{"formula": "ordered Ga0.5Al0.5N(11-20)", "sg": "#156", "case": "thickness t = 7.9 Å", "xc": "GGA-PBEsol", "conduction band minimum below the vacuum level [eV]": 3.69}
{"formula": "Ti3PtSi4", "sg": "#6", "xc": "GGA-PBEsol", "lattice constant a [Å]": 4.925, "b-axis length [Å]": 3.716, "unit-cell edge length c [Å]": 6.329, "cell angle beta (conventional cell) [°]": 91.65}
{"formula": "CaHfO2Te(100)", "sg": "#107", "case": "thickness t = 3.8 Å", "xc": "GGA-PBE", "surface formation energy [J m-2]": 0.52}
{"formula": "AgP2", "sg": "P21/c", "case": "(001) surface, 14.2 Å film", "xc": "GGA-PBEsol", "conduction band minimum below the vacuum level [eV]": 4.99}
{"formula": "Na2Se2S", "sg": "#36", "xc": "r2SCAN+rVV10", "mean atomic volume [Å3/atom]": 23.2}
{"formula": "TaHf5CN5", "sg": "#156", "xc": "r²SCAN", "lattice constant a [Å]": 3.208, "unit-cell edge length c [Å]": 15.59}
{"formula": "Ga3Al3As3Sb2P", "sg": "#157", "xc": "r²SCAN", "conduction-band effective mass [m_0]": 0.27}
{"formula": "chalcopyrite-type zinc tin antimonide(110)", "case": "thickness t = 4.5 Å", "xc": "HSE03", "computed band gap Eg [eV]": 0.88, "experiment": "bulk ZnSnSb2 (chalcopyrite, I-42d): band gap 0.4 eV"}
{"formula": "face-centered cubic gold(001)", "case": "thickness t = 10.4 Å", "xc": "r²SCAN", "work function φ [eV]": 5.06, "experiment": "work function 5.47 eV (fcc, single crystal, (001) face)"}
{"formula": "CaAlAs", "sg": "#156", "xc": "LAK", "density of states within about 0.4 eV of the Fermi energy [states/eV per atom]": 0.055}
{"formula": "alpha-Si3N4", "sg": "P31c", "case": "neutral N vacancy (site 1 of 4), 28-atom cell", "xc": "GGA-PBEsol", "total spin moment ms of the cell [Bohr magnetons]": 0.999, "largest local magnetic moment (spin contribution) [Bohr magnetons]": 0.199}
{"formula": "CaCuO2", "sg": "#123", "case": "Y on the Ca site, 1-in-8 replacement", "xc": "GGA-PBE", "lattice constant a [Å]": 3.897, "unit-cell edge length c [Å]": 3.195, "avg. dopant–NN distance (8 neighbors) [Å]": 2.430, "change in average atomic volume [%]": 0.272}
{"formula": "ordered BiSbS1.5TeSe0.5", "sg": "#8", "case": "freestanding sheet, 2 layers thick", "xc": "revPBE+D3(BJ)", "remark": "doubtful", "conduction band minimum below the vacuum level [eV]": 4.23}
{"formula": "PtPdGeSi", "sg": "#31", "xc": "SevenNet-l3i5 (machine-learned potential)", "bulk modulus B [GPa]": 135}
{"formula": "HfO2", "sg": "Pca21", "case": "(100) surface, 5.2 Å film", "xc": "r²SCAN", "remark": "doubtful: a label or description may not fit the structure that was computed", "ionisation energy [eV]": 7.75}
{"formula": "rock-salt lead selenide", "sg": "#225", "xc": "LDA", "Hill shear modulus [GPa]": 33.79, "aggregate Young's modulus Y (VRH) [GPa]": 85.23, "C11 [GPa]": 151.5, "C12 [GPa]": 13.51, "C44 [GPa]": 20.02, "Poisson's ratio from the Hill-averaged bulk and shear moduli": 0.261, "experiment": "shear modulus 25.9 GPa (clausthalite), Young's modulus 64.8 GPa, C11 123.7 GPa (rock salt, 298 K), C12 19.3 GPa (rock salt, 298 K), C44 15.53 GPa (cubic, single crystal, 298 K), Poisson's ratio 0.291 (isotropic average of measured elastic constants)"}
{"formula": "PdNiSi2(010)", "sg": "#11", "case": "thickness t = 5.1 Å", "xc": "MACE-MPA-0 (machine-learned potential)", "surface formation energy [J m-2]": 1.51}
{"formula": "TaNbSi(11-20)", "sg": "#156", "case": "thickness t = 6.7 Å", "xc": "GGA-PBE", "surface formation energy [J m-2]": 1.28}
{"formula": "TiSiC2", "sg": "#160", "xc": "vdW-DF", "computed largest energy gap near the Fermi level [eV]": 1.368, "computed HOMO-LUMO energy gap ΔEHL [eV]": 1.368}
{"formula": "MgHgZnS3(11-20)", "sg": "#156", "case": "thickness t = 6.0 Å", "xc": "GGA-PBEsol", "conduction band minimum below the vacuum level [eV]": 3.96}
{"formula": "ordered In0.4Ga0.4Al0.2As", "sg": "#160", "xc": "PET-OMAD-S (machine-learned potential)", "lowest zone-center optical phonon frequency (negative if imaginary) [cm-1]": 33.25}
{"formula": "Mo6MnFeAl4", "sg": "#107", "xc": "PET-OMat-S (machine-learned potential)", "Hill shear modulus [GPa]": 77.07, "aggregate Young's modulus Y (VRH) [GPa]": 201.7, "frequency of the highest optical mode at Γ in the computed cell [cm-1]": 337.4, "enthalpy of mixing ΔH_mix from the P4mm end members Mo3MnAl2 and Mo3FeAl2 [meV per atom]": 0.816, "Poisson's ratio from the Hill-averaged bulk and shear moduli": 0.308, "speed of sound (longitudinal, polycrystalline) [km/s]": 6.096}
{"formula": "ordered Hf0.5Zr0.5N", "sg": "#12", "xc": "LDA (VWN)", "density of states within about 0.4 eV of the Fermi energy [states/eV per atom]": 0.313}
{"formula": "Mo3S4Se2", "case": "freestanding sheet", "xc": "GGA-PBEsol", "conduction band minimum below the vacuum level [eV]": 4.01}
{"formula": "ordered W0.5Mo0.5Se2", "sg": "#51", "case": "freestanding sheet, 2 layers thick", "xc": "GGA-PBE", "ionisation energy [eV]": 5.03}
{"formula": "4H-ZnS", "sg": "P63mc", "case": "In substituting for Zn (site 1 of 2), 6.25% In", "xc": "HSE", "computed largest energy gap near the Fermi level [eV]": 2.460, "computed HOMO-LUMO energy gap ΔEHL [eV]": 0.000, "experiment": "undoped ZnS (4H, P63mc): band gap 3.85 eV"}
{"formula": "Ge2PBr", "case": "neutral missing Br atom in a sheet, supercell of 32 atoms at an in-plane biaxial strain of +2%", "xc": "GGA-PBEsol", "vertical distance between the top and bottom atoms [Å]": 8.345, "mean radial shift ⟨Δr⟩ of the defect's first neighbours (negative if inward) [Å]": -0.294, "displacement d_max of the most displaced host atom [Å]": 0.464}
{"formula": "YScN2(110)", "sg": "#123", "case": "thickness t = 21.3 Å", "xc": "r²SCAN", "conduction band minimum below the vacuum level [eV]": 2.94}
{"formula": "In4NPAs2", "sg": "#8", "xc": "PET-OMat-S (machine-learned potential)", "Debye temperature ΘD from the average sound velocity [K]": 262.5}
{"formula": "AgNO2 (silver nitrite)", "sg": "#44", "case": "freestanding sheet, 2 layers thick", "xc": "rVV10", "cleavage energy [J m-2]": 0.51}
{"formula": "LuRu2Si2(100)", "sg": "#139", "case": "thickness t = 6.2 Å", "xc": "r²SCAN", "surface formation energy [J m-2]": 2.40}
{"formula": "ordered Zr0.25Ti0.75N", "sg": "#65", "case": "vanadium on the Zr site, 1-in-4 replacement", "xc": "r²SCAN", "remark": "doubtful: it includes the strain energy of another functional's geometry", "substitution energy [eV]": 0.94}